{"formula": "Ge1 Pb4 Se1 Te4", "sg": "No. 160", "case": "+0.8% isotropic strain within the (0001) plane", "xc": "DFT (PBEsol)", "a [Å]": 4.455, "unit cell dimension c [Å]": 54.22, "density ρ [g/cc]": 7.970, "avg. NN distance r_NN [Å]": 3.086, "shortest center-to-vertex distance in the Se coordination polyhedron [Å]": 2.961, "largest Se–ligand distance in the first coordination shell [Å]": 3.017}
{"formula": "ordered InP0.25As0.75", "sg": "No. 156", "xc": "DFT (PBE)", "a [Å]": 4.328, "unit cell dimension c [Å]": 14.22, "density ρ [g/cc]": 5.147, "avg. NN distance r_NN [Å]": 2.642}
{"formula": "Co3GeSi2", "sg": "Cmmm", "xc": "DFT (PBEsol)", "a [Å]": 3.986, "b-axis lattice constant [Å]": 12.04, "unit cell dimension c [Å]": 2.760, "density ρ [g/cc]": 7.659, "avg. NN distance r_NN [Å]": 2.384, "shortest center-to-vertex distance in the Si coordination polyhedron [Å]": 2.365}
{"formula": "Al2 O6 Sr1 Zr1", "sg": "No. 123", "case": "4 GPa", "xc": "r2SCAN meta-GGA", "a [Å]": 3.662, "unit cell dimension c [Å]": 7.330, "density ρ [g/cc]": 5.555, "avg. NN distance r_NN [Å]": 1.968, "shortest center-to-vertex distance in the Al coordination polyhedron [Å]": 1.811, "largest Al–ligand distance in the first coordination shell [Å]": 1.853}
{"formula": "Hf1 N2 V1", "sg": "No. 47", "xc": "DFT (PBE)", "a [Å]": 3.099, "b-axis lattice constant [Å]": 3.135, "unit cell dimension c [Å]": 4.378, "density ρ [g/cc]": 10.05, "avg. NN distance r_NN [Å]": 2.189, "shortest center-to-vertex distance in the N coordination polyhedron [Å]": 2.189}
{"formula": "Ba1 In2", "sg": "No. 129", "case": "ε_[110] = -3%, uniaxial", "xc": "DFT (PBEsol)", "a [Å]": 4.859, "unit cell dimension c [Å]": 8.289, "density ρ [g/cc]": 6.229, "avg. NN distance r_NN [Å]": 3.199, "shortest center-to-vertex distance in the In coordination polyhedron [Å]": 3.052, "largest In–ligand distance in the first coordination shell [Å]": 3.052}
{"formula": "Ba2HfZrO6", "sg": "Fm-3m", "xc": "DFT (PBE)", "a [Å]": 8.437, "density ρ [g/cc]": 7.082, "avg. NN distance r_NN [Å]": 2.278, "shortest center-to-vertex distance in the Hf coordination polyhedron [Å]": 2.099, "largest Hf–ligand distance in the first coordination shell [Å]": 2.099}
{"formula": "graphite (C)", "sg": "No. 194", "case": "+3% isotropic strain within the (0001) plane", "xc": "r²SCAN+rVV10", "a [Å]": 2.529, "unit cell dimension c [Å]": 6.707, "density ρ [g/cc]": 2.147, "avg. NN distance r_NN [Å]": 1.460, "shortest center-to-vertex distance in the C coordination polyhedron [Å]": 1.460, "largest C–ligand distance in the first coordination shell [Å]": 1.460, "observed": "unstrained C (graphite, P63/mmc): a = 2.46, c = 6.74 Å; unstrained C (lonsdaleite, P63/mmc): density 3.51 g/cm³"}
{"formula": "Al2ZrO5", "sg": "Cmcm", "case": "+3% biaxial strain in the (001) plane", "xc": "r2SCAN meta-GGA", "a [Å]": 3.741, "b-axis lattice constant [Å]": 9.821, "unit cell dimension c [Å]": 9.986, "density ρ [g/cc]": 4.076, "avg. NN distance r_NN [Å]": 1.919, "shortest center-to-vertex distance in the Al coordination polyhedron [Å]": 1.846}
{"formula": "NbMoN2", "sg": "P-6m2", "xc": "DFT (PBEsol)", "a [Å]": 2.892, "unit cell dimension c [Å]": 5.671, "density ρ [g/cc]": 8.768, "avg. NN distance r_NN [Å]": 2.182, "shortest center-to-vertex distance in the Nb coordination polyhedron [Å]": 2.208, "largest Nb–ligand distance in the first coordination shell [Å]": 2.208}
{"formula": "alpha-quartz SiO2", "sg": "P3121", "xc": "DFT (PBEsol)", "a [Å]": 4.958, "unit cell dimension c [Å]": 5.452, "density ρ [g/cc]": 2.579, "avg. NN distance r_NN [Å]": 1.621, "observed": "a = 4.92, c = 5.403 Å (alpha-quartz, powder XRD), density 2.651 g/cm³ (β-quartz (low-temperature, trigonal), single crystal, 293 K)"}
{"formula": "HfSnSSe3", "sg": "P3m1", "case": "-2% biaxial strain in the (0001) plane", "xc": "r²SCAN+D3(BJ)", "a [Å]": 3.669, "unit cell dimension c [Å]": 12.41, "density ρ [g/cc]": 6.497, "avg. NN distance r_NN [Å]": 2.626, "shortest center-to-vertex distance in the Hf coordination polyhedron [Å]": 2.645, "largest Hf–ligand distance in the first coordination shell [Å]": 2.648}
{"formula": "Bi1 Fe2 O6 Ti1", "sg": "No. 146", "case": "ε_[0001] = -1.6%, uniaxial", "xc": "DFT (PBEsol)", "a [Å]": 5.294, "unit cell dimension c [Å]": 13.83, "density ρ [g/cc]": 6.894, "avg. NN distance r_NN [Å]": 1.986, "shortest center-to-vertex distance in the Fe coordination polyhedron [Å]": 1.952, "largest Fe–ligand distance in the first coordination shell [Å]": 2.149}
{"formula": "Mn2 O6 Ti1 Zr1", "sg": "No. 146", "case": "+3.6% isotropic strain within the (0001) plane", "xc": "DFT (PBEsol)", "remark": "not the ground state", "a [Å]": 5.457, "unit cell dimension c [Å]": 13.59, "density ρ [g/cc]": 4.903, "avg. NN distance r_NN [Å]": 2.025, "shortest center-to-vertex distance in the Ti coordination polyhedron [Å]": 1.927, "largest Ti–ligand distance in the first coordination shell [Å]": 2.081}
{"formula": "Fe5 Sn4 Ti18", "sg": "No. 6", "xc": "DFT (PBE)", "a [Å]": 7.491, "b-axis lattice constant [Å]": 3.107, "unit cell dimension c [Å]": 19.79, "angle β between the conventional lattice vectors a and c [°]": 100.8}
{"formula": "Ge2 Ir1 Ni1 Pd2", "sg": "No. 115", "case": "ε_[001] = -1.6%, uniaxial", "xc": "DFT (PBE)", "a [Å]": 3.752, "unit cell dimension c [Å]": 6.327, "density ρ [g/cc]": 11.36, "avg. NN distance r_NN [Å]": 2.435, "shortest center-to-vertex distance in the Ge coordination polyhedron [Å]": 2.430, "largest Ge–ligand distance in the first coordination shell [Å]": 2.760}